{"compound": "B19 RhMo", "system": "+2.4% [100] uniaxial strain", "method": "DFT-r2SCAN", "cell volume per atom [Å3/atom]": 14.7}
{"compound": "CrLi2Cl4", "space_group": "C2/m, monoclinic", "experiment": "CrLi2Cl4 (C2/c): volume 20.39 Å³/atom (diffraction)", "method": "DFT-r2SCAN", "cell volume per atom [Å3/atom]": 19.5}
{"compound": "Ni3MgO4", "space_group": "Pm-3n, cubic", "method": "DFT-r2SCAN", "cell volume per atom [Å3/atom]": 9.2}
{"compound": "Y2C3N6", "space_group": "C2/m, monoclinic", "method": "DFT-PBEsol", "remark": "doubtful", "harmonic mean of the directional hole effective masses [m_0]": 1.456}
{"compound": "Au2USi2", "space_group": "P4/nmm, tetragonal", "method": "DFT-HSE06", "remark": "not the ground state", "total magnetic moment per atom [Bohr magnetons per atom]": 0.50}
{"compound": "C12H4F4Cl2O2", "space_group": "P-1, triclinic", "method": "r2SCAN+D3(BJ)", "harmonic mean of the directional hole effective masses [m_0]": 2.222}
{"compound": "TaYN2O", "space_group": "P4mm, tetragonal", "method": "DFT (LDA)", "remark": "doubtful: it relaxed to a cell whose proportions differ from the given one's by over 8%", "effective mass of electrons [m_0]": 0.21}
{"compound": "Au2V", "space_group": "Cmcm, orthorhombic", "system": "biaxially strained by +1.2% in the (010) plane", "method": "PBEsol+DMFT", "max. long-lived d moment (PM state) [Bohr magnetons]": 2.391, "maximum instantaneous local moment of a d shell [Bohr magnetons]": 2.832}
{"compound": "Al2GaP3", "space_group": "P3m1, trigonal", "method": "PET-OMat-S (machine-learned potential)", "Hill-averaged shear modulus GH [GPa]": 48.22, "modulus of elasticity (Hill average) [GPa]": 120.4, "C11 [GPa]": 152.4, "C12 [GPa]": 47.83, "C13 [GPa]": 38.59, "C33 [GPa]": 161.6}
{"compound": "ScAlPAs", "space_group": "Cm", "method": "DFT-r2SCAN", "D_calc [g/cc]": 3.525, "mean nearest-neighbour distance [angstrom]": 2.420, "a-axis length [angstrom]": 13.76, "unit-cell parameter b [angstrom]": 3.923, "c [angstrom]": 6.373, "β angle of the conventional unit cell [°]": 103.1}
{"compound": "Mn2TiSc", "space_group": "P4/mmm, tetragonal", "method": "PET-OMat-S (machine-learned potential)", "cell volume per atom [Å3/atom]": 15.2}
{"compound": "SnPb2K2Rb2Si", "space_group": "Amm2, orthorhombic", "method": "DFT-PBEsol", "cell volume per atom [Å3/atom]": 40.2}
{"compound": "Al2PdIr2FeTi2", "space_group": "P-4m2, tetragonal", "method": "DFT-r2SCAN", "cell volume per atom [Å3/atom]": 14.0}
{"compound": "Li2MgSiTe4", "space_group": "I-42m, tetragonal", "method": "PET-MAD-S 1.6 (machine-learned potential)", "bulk modulus K [GPa]": 28}
{"compound": "CO2", "space_group": "Pnma, orthorhombic", "method": "r2SCAN+D3(BJ)", "harmonic mean of the directional hole effective masses [m_0]": 3.574}
{"compound": "Pt2Co3", "space_group": "P-3m1, trigonal", "system": "biaxially strained by +0.75% in the (0001) plane", "method": "MACE-MPA-0 (machine-learned potential)", "strain energy [meV/atom]": 1.960, "mean in-plane normal stress in the tension-positive convention [GPa]": 3.103}
{"compound": "C2H12Ga2N2", "space_group": "P2_1/c, monoclinic", "method": "rMS-RPBEl", "effective mass of electrons [m_0]": 1.08}
{"compound": "AgRbCsP", "space_group": "P2_1/m, monoclinic", "method": "DFT-r2SCAN", "theoretical bandgap [eV]": 1.29}
{"compound": "TiSi4C5", "space_group": "R3m, rhombohedral", "system": "+1% [1-100] uniaxial strain", "method": "GFN1-xTB (tight binding)", "harmonic mean of the directional hole effective masses [m_0]": 1.316, "strain energy [meV/atom]": 1.053, "uniaxial stress (tension positive) [GPa]": 2.993}
{"compound": "Ti2SiWC4", "space_group": "P3m1, trigonal", "method": "DFT-HSE06", "lowest optical phonon frequency at Γ (imaginary shown as negative) [1/cm]": 73.40}
{"compound": "GaS", "space_group": "Pnnm, orthorhombic", "experiment": "GaS (P63/mmc): smallest direct gap 2.92 eV (modulated reflectance at room temperature)", "method": "DFT-HSE06", "theoretical Eg^dir [eV]": 3.235, "harmonic mean of the directional hole effective masses [m_0]": 0.655}
{"compound": "SnPdTi6", "space_group": "P-3, trigonal", "method": "optB88-vdW", "remark": "doubtful: it includes the strain energy of another functional's geometry", "relative energy E_rel (reference: Pm-3 ordering) [meV/atom]": -26.23}
{"compound": "CoCu2GeSe4", "space_group": "I-42m, tetragonal", "method": "DFT-PBEsol", "remark": "not the ground state", "cell volume per atom [Å3/atom]": 20.6}
{"compound": "PdIr3La2Si4", "space_group": "P-4m2, tetragonal", "method": "DFT-PBEsol", "C33 [GPa]": 248.5, "C44 [GPa]": 75.24, "ν (Hill average)": 0.364, "polycrystalline longitudinal sound velocity [km/s]": 4.791, "polycrystalline shear wave velocity [km/s]": 2.213, "Debye temperature from elastic constants [K]": 286.0}